First-principles data

At the PBEsol+D3(BJ) level, Pb substituting for Al (Pb_Al) (site 2 of 3) in trigonal AlGaP2 (P3m1) (1 in 9) (remark: doubtful) shows a net spin magnetization integrated over the cell of 0.042 μ_B and a highest spin moment of any atom of 0.005 μ_B.
At the DFT-PBE level, the (100) surface of LiTiO2 (I41/amd) (6.1 Å film) shows a density of states N(E) averaged over approximately E_F ± 0.2 eV of 0.243 states/eV per atom.
According to DFT-PBE, trigonal Zn2SSe(11-20) surface (P3m1) (7.9 Å film) has an electron affinity χ of 3.69 eV.
According to MACE-MPA-0 (machine-learned potential), monoclinic AlGaIn2As3N (Pm) has a formation energy referenced to the Pm phases of In2GaAlN4 and In2GaAlAs4 of 62.66 meV per atom.
At the DFT-PBE level, Ca substituting for Y in LaYS3 (P3m1) (1 in 6) (remark: doubtful) shows a net spin magnetization integrated over the cell of 0.001 μ_B and a highest spin moment of any atom of 0.000 μ_B.
At the PBE+D3 level, the (110) surface of MgO (Fm-3m) (7.5 Å film) shows an ionization energy of 4.63 eV. As measured, MgO (Fm-3m) has an ionisation energy of 6.7 eV (MIES).
At the DFT-PBEsol level, the (010) surface of GeSiO4 (Cmmm) (12.3 Å film) shows a surface energy σ of 1.12 J/m2.
At the DFT-PBE level, tetragonal AlGa4P5(100) surface (I-4) (17.4 Å film) shows an electron affinity χ of 3.45 eV.
At the rigid-ion Morse (force field) level, the (010) surface of Al2O3 (Pbcn) (4.8 Å film) shows a surface energy σ of 3.04 J/m2. When Al2O3 (phase not stated) is measured, the mean surface energy is 0.905 J/m² (polycrystal).
According to r2SCANh, Sn substituting for Cr (Sn_Cr) in rhombohedral CrCuS2 (R3m) (1 in 7) has a calculated largest energy gap near the Fermi level of 0.527 eV, a net spin magnetization integrated over the cell of 17 μ_B and a highest spin moment of any atom of 3.073 μ_B. Measurements on CrCuS2 (R3m) find a band gap of 0.83 eV (nanostructure, UV-vis-NIR absorption).
According to DFT (LDA), trigonal Zn2MgO3(11-20) surface (P3m1) (9.6 Å film) has an ionization energy of 5.90 eV.
According to DFT-r2SCAN, tetragonal Fe2As(100) surface (P4/nmm) (9.2 Å film) has a total magnetic moment per atom of 1.81 Bohr magnetons per atom.
According to DFT-r2SCAN, a (100) slab of lautite (CuAsS) (11.3 Å film) has an ionization energy of 4.43 eV.
According to PBE0@PBE, orthorhombic Al2GaAsSb2 (Imm2) has a calculated band gap E_g of 1.82 eV.
At the PBE0@PBE level, the (001) surface of HfGeO4 (I41/a) (5.3 Å film) shows an ionization energy of 9.09 eV.
At the DFT-PBEsol level, Mo substituting for Ta (Mo_Ta) in gamma-Ta2Ba4O9 (P6_3/m) (1 in 4) shows an energy of substitution of 3.73 eV.
According to DFT-PBEsol, Fe substituting for W (Fe_W) in orthorhombic WTa (Cmmm) (25% Fe) has a density of states N(E) averaged over approximately E_F ± 0.4 eV of 0.695 states/eV per atom, a spin polarization around the Fermi energy of 14.90 %, a net spin magnetization integrated over the cell of 0.672 μ_B and a highest spin moment of any atom of 1.060 μ_B.
At the PET-OMat-S (machine-learned potential) level, the (11-20) surface of GaAl2Sb3 (P3m1) (6.5 Å film) shows a surface energy σ of 0.52 J/m2.
According to DFT-PBE, tetragonal In (I4/mmm) has a volume of 27.5 Å³/atom. When it is measured, the volume is 25.49 Å³/atom (diffraction).
At the PET-OMat-S (machine-learned potential) level, Sb substituting for Mg (Sb_Mg) in rutile MgF2 (P4_2/mnm) (under -2.4% of biaxial strain in the (001) plane, 1 in 8) shows an energy of substitution of 7.57 eV.
At the SevenNet-0 (machine-learned potential) level, a neutral missing O atom (V_O) (next to 2 Hg and 4 Mg) in orthorhombic HgMg3O4 (Cmmm) (32-atom cell, from the pure elements) shows a formation energy E_f of 2.52 eV.
At the DFT-PBEsol level, trigonal Al2NP (P3m1) (remark: doubtful) shows a Hill shear modulus of 54.38 GPa, an E_VRH of 141.3 GPa, a second-order elastic constant C11 of 183.4 GPa, a second-order elastic constant C12 of 82.49 GPa, a second-order elastic constant C13 of 70.21 GPa and a second-order elastic constant C33 of 247.1 GPa.
According to DFT-PBEsol, Cd6S5Se (P3m1) has a lattice parameter a of 4.158 Å and a unit-cell edge length c of 20.33 Å.
At the r2SCAN+rVV10 level, Nb substituting for Ta (site 1 of 2) in Ta2WMoSi8 (Cmm2) (16.7% Nb) shows a density of states N(E) averaged over approximately E_F ± 0.4 eV of 0.227 states/eV per atom.